trigonal Cu2HfP2 (P-3m1, trigonal), (10-11) surface, 8.6 Å thin film / SevenNet-l3i5 (machine-learned potential) / γ_surf: 1.32 J/m2
rhombohedral PbSnSSe (R3m, rhombohedral), neutral antisite Se on the Sn sublattice, cell size N_atoms = 28 / PBE0@PBE / calculated max. energy gap near E_F: 1.303 eV / calculated occupied-unoccupied gap: 1.303 eV
GeSi5 (P-1) / PBE0@PBE / calculated max. energy gap near E_F: 1.780 eV / calculated occupied-unoccupied gap: 1.780 eV
orthorhombic hafnium(IV) oxide (HfO2) (Pca21, orthorhombic), (010) surface, 5.1 Å thin film / rSCAN (remark: doubtful: it includes the strain energy of another functional's geometry) / γ_surf: 1.89 J/m2
trigonal Al5GaN6 (P31m, trigonal), (10-10) surface, 4.7 Å thin film / DFT (LDA) / calculated E_g: 1.99 eV
trigonal SnZrS2Se2 (P3m1, trigonal), Nb replacing Sn, site fraction 1/4 / rev-vdW-DF2 (remark: doubtful: the moment doesn't fit the electron count, so bands are partly filled on this k-mesh) / net spin magnetic moment per cell: 0.557 Bohr magnetons / maximum local spin moment: 0.237 Bohr magnetons
cubic elemental iron (Fe) (Fd-3m, cubic), (001) surface, 7.7 Å thin film / PET-OMat-S (machine-learned potential) / γ_surf: 2.56 J/m2; vs lab value: Fe (bcc, Im-3m): mean surface energy = 2.1 J/m²
CaC2-type yttrium dicarbide, (100) surface, 5.4 Å thin film / DFT-r2SCAN / vacuum work function: 3.04 eV
PbSi4CGe4 (Imm2), Sb substituting for Ge (site 1 of 4), 12.5% Sb / r²SCAN+rVV10 / mean density of states in a window of roughly ±0.4 eV centred on E_F: 0.155 states/eV per atom
tetragonal WMoO6 (P4/n, tetragonal), neutral antisite Mo on the W sublattice, cell size N_atoms = 32 / DFT-PBEsol / average outward displacement of the defect's nearest neighbors: -0.011 angstrom / maximum host-atom displacement: 0.018 angstrom
orthorhombic WMoO4 (Cmmm, orthorhombic), (100) surface, 13.9 Å thin film / DFT-PBEsol / average distance from each atom to its closest neighbor: 1.942 angstrom / film thickness measured between the outermost atomic centers: 13.76 angstrom / shortest interatomic distance: 1.817 angstrom
hexagonal Nb5MoN6 (P-6m2, hexagonal) / revPBE (remark: doubtful: it includes the strain energy of another functional's geometry) / formation energy from the elements: -0.98 eV atom⁻¹
rhombohedral Mg2SnGeO6 (R3, rhombohedral), neutral antisite Sn on the Ge sublattice, 40-atom supercell, elemental reference states / DFT-r2SCAN (remark: doubtful: it includes the strain energy of another functional's geometry) / formation enthalpy: -0.17 eV
tetragonal Ga4AlP2As3 (I-4m2, tetragonal), (100) surface, 3.9 Å thin film / PET-OMat-S (machine-learned potential) / γ_surf: 0.51 J/m2
HfZr2Se6 (R-3), sheet, 2 layers / r²SCAN+D3(BJ) / average distance from each atom to its closest neighbor: 2.674 angstrom / thickness between the outermost atoms: 9.333 angstrom / average interlayer distance d: 6.205 angstrom
β′-molybdic anhydride, neutral O vacancy (site 2 of 6), supercell of 32 atoms, under molybdenum-rich conditions / DFT (LDA) (remark: doubtful: it includes the strain energy of another functional's geometry) / formation enthalpy: 0.74 eV
monoclinic germanium (Ge) (C2/m, monoclinic) / DFT-PBEsol / V/N: 23.9 Å³ per atom; vs lab value: Ge (Fd-3m): volume = 22.63 Å³/atom (298 K, diffraction)
zinc-blende GaAs (F-43m), (110) surface, 6.0 Å film / DFT-r2SCAN / γ_surf: 0.76 J/m2; vs lab value: surface energy = 0.86 J/m² (zinc-blende, (110) face)
tetragonal Cs2AgInBr2Cl4 (I4/mmm, tetragonal) / DFT-PBEsol / isotropic aggregate V_S: 1.614 km s⁻¹ / Debye characteristic temperature from elastic data: 174.4 K
YNbO4 (P21), Hf substituting for Y, 1 in 4 / MACE-MPA-0 (machine-learned potential) / substitutional energy: -0.11 eV
cubic RbNaTiF6 (F-43m, cubic) / PET-OMAD-S (machine-learned potential) / V/N: 16.4 Å³ per atom
orthorhombic TaNbN2 (Pmm2, orthorhombic), Sb replacing Ta, doped with 25% Sb, biaxially strained by -1% in the (010) plane ({11-20} in parent hexagonal indices) / DFT-PBE / a-axis length: 2.862 angstrom / b lattice parameter: 3.018 angstrom / c lattice constant: 5.069 angstrom / ⟨d_NN⟩ (dopant site, 6-fold coordination): 2.353 angstrom / change in average atomic volume: 1.475 %
tetragonal MnFe6Co (P4/mmm, tetragonal), Cu replacing Co, site fraction 1/4 / DFT-PBE / a-axis length: 5.672 angstrom / c lattice constant: 2.829 angstrom / ⟨d_NN⟩ (dopant site, 8-fold coordination): 2.489 angstrom / change in average atomic volume: 0.016 %
Si3H, sheet / DFT-r2SCAN / IP: 4.99 eV